Simulation summary

Compound	Symmetry	System	Method	Result	experiment
In4AlP4Sb	Cm	-	PBE+D3	theoretical bandgap 0.0 eV	-
ordered CdTe₀.₅Se₀.₅	Cm	-1.5% [010] uniaxial strain	vdW-DF-cx	hole effective mass (harmonic mean over directions) 0.169 m_e; strain energy Es 0.709 meV atom⁻¹; uniaxial stress σ (positive in tension) -0.469 GPa	-
rock salt AlAs	-	-	CHGNet 0.3.0 (machine-learned potential)	mean atomic volume 19 A^3/atom	AlAs (F-43m): volume 22.67 Å³/atom (diffraction)
NbFeSb	F-43m	+4.5% uniaxial strain along [001]	GGA-PBEsol	theoretical bandgap 0.4 eV	unstrained NbFeSb (F-43m): band gap 0.51 eV (at an unstated temperature, from high-temperature transport measurements)